Simulation summary

With the study of a defect (r2SCAN, against HSE06's band edges), we obtain for cobalt at an interstitial site in Lu$_3$Ga$_5$O$_{12}$ garnet an E$_f$(defect) at E$_F$ = (E$_V$ + E$_C$)/2 for the most favorable chemical potentials of 2.98 eV and a midgap interstitial formation energy E$_{form}$ relative to the elemental phase of 2.98 eV. Calculations on LiBaSrReN$_4$ (No. 11) (no spin) with DFT (r2SCAN) yield an enthalpy of formation of -0.99 eV atom⁻¹. Calculations on Nb$_3$N$_2$ (No. 71) with DFT (r2SCAN) yield a bulk modulus K of 276 GPa. With DFT (r2SCAN), we obtain for Sc$_3$Ir$_4$Ga$_8$ (No. 225) a volume of 15.7 Å3/atom. Calculations on Ag5Sn2 (C2/c) with DFT (r2SCAN) yield a volume of 19.4 Å3/atom. With DFT (r2SCAN), we obtain for BaNi$_2$Si$_2$ (No. 63) a volume of 19.7 Å3/atom. As measured, it has a volume of 19.70 Å³/atom (diffraction). With DFT (r2SCAN), we obtain for the Ag$_2$ZnGeTeS$_3$(010) surface (No. 8) an E$_{vac}$ − E$_{VBM}$ of 5.91 eV. Calculations on Pt2NiSn (I4/mmm) with DFT (r2SCAN) yield a computed E$_{gap}$ of 0.00 eV. Calculations on the (111) surface of Zr8O2N3 (C2/m) with DFT (r2SCAN) yield a vacuum work function of 3.28 eV. Calculations on OsAl$_2$ (No. 181) (no spin) with DFT (r2SCAN) yield a shear modulus of elasticity of 127 GPa and an E-modulus of 316 GPa. With r2SCAN+rVV10, we obtain for the neutral germanium vacancy in Ge$_4$Te$_3$Se (No. 160) (Ge-rich) an E$_{form}$ of 0.00 eV. With r2SCAN+rVV10, we obtain for Cd$_3$Zn$_2$Se$_4$S (No. 44) a bulk modulus K of 61 GPa. With DFT (r2SCAN), we obtain for LaPd$_3$Pt$_2$ (No. 65) a bulk modulus K of 162 GPa. Calculations on beta-SnS (Cmcm) (scheme: MBD-FI, parts: layers) with HSE06 without dispersion (on r2SCAN+rVV10's structures) yield an E$_{exf}$ (HSE06, no dispersion) of 8.5 meV/Å². With DFT (r2SCAN), we obtain for the ScRhO$_3$(30-4) surface (No. 14) a surface energy of 2.05 J/m². With DFT (r2SCAN), we obtain for Zn17FeW18N36 (C2/m) a maximum on-site magnetic moment of 3.31 μ_B, a spontaneous magnetization of 0.00 T and an energy of the lowest non-ferromagnetic order relative to the ferromagnetic state of -1 meV per magnetic atom.